compound; space group; system; theory; remark; result; experimental value
ytterbium aluminum garnet (Yb3Al5O12); Ia-3d; -; HSE06; -; V/N 11 Å³ per atom; volume 10.61 Å³/atom (293 K, diffraction)
indium phosphide (InP); -; Li_In defect; a hydrogen-like model (on r2SCAN+rVV10's band mass); a hydrogen-like estimate; "acceptor level above the VBM 0.04 eV; ionisation energy of the defect's deepest level with respect to the closer band edge 0.18 eV"; -
In6MoO12; R-3; Cr on In's site; r2SCAN, against HSE06's band edges; -; "donor depth below Ec 1.39 eV; ionisation energy of the defect's deepest level with respect to the closer band edge 1.67 eV"; -
RbCeTe2; R-3m; (10-14) surface; r2SCAN+rVV10; -; E_surf 0.4 J m-2; -
Co1 O6 Y3; R-3; (21-34) facet, against: CdTe; band alignment (HSE06, as a correction to r2SCAN+rVV10); about 0.6 eV more on a face of like energy; "HSE06 valence band offset (hole barrier) from CdTe at the most stable surface 0.24 eV; barrier height min(Φe, Φh) from CdTe at the HSE06 level 0.24 eV"; -
Cd8 Hg3 S12 Sn1; P1; -; HSEsol; -; formation energy -0.6 eV atom⁻¹; -
O13 P3 Rh1 Si2; P321; -; DD-r2SCANH with spin-orbit coupling; -; energy by which the lowest direct gap exceeds the band gap with the DD-r2SCANH functional 0.00 eV; -
Al1 K3 O3; C2/m; -; HSEsol; -; formation energy -2.1 eV atom⁻¹; -
Cd1 Cs1 Sm1 Te3; Cmcm; -; HSE06+D3; 4f levels left out; calculated E_gap 2.0 eV; -
Sb3 Se4; C2/m; -; r2SCAN+rVV10; -; "shear modulus of elasticity 13 GPa; Young modulus 33 GPa"; -
lithium cadmium vanadate (LiCdVO4); Cmcm; -; r2SCAN+U; -; "shear modulus of elasticity 38 GPa; Young modulus 101 GPa"; -
Ga1 N1 Sn1 Sr2; P2_1/m; (10-1) facet; r2SCAN; -; E_surf 0.7 J m-2; -
Mg4Zr3; I4/mmm; -; r2SCAN+rVV10; -; formation energy 0.0 eV atom⁻¹; -
Pt3CuAl; Cmcm; -; r2SCAN; -; bulk modulus 226 GPa; -
potassium tetrachromate (K2Cr4O13); Pc; -; r2SCAN+U; -; "shear modulus of elasticity 8 GPa; Young modulus 21 GPa"; -
Mg2GeO4; Fd-3m; -; a search for hops corrected in HSE06 (with a learned potential, which alone relaxed some or all structures); -; energy barrier for interstitial hydrogen migration in three dimensions with the HSE06 hybrid functional 0.211 eV; -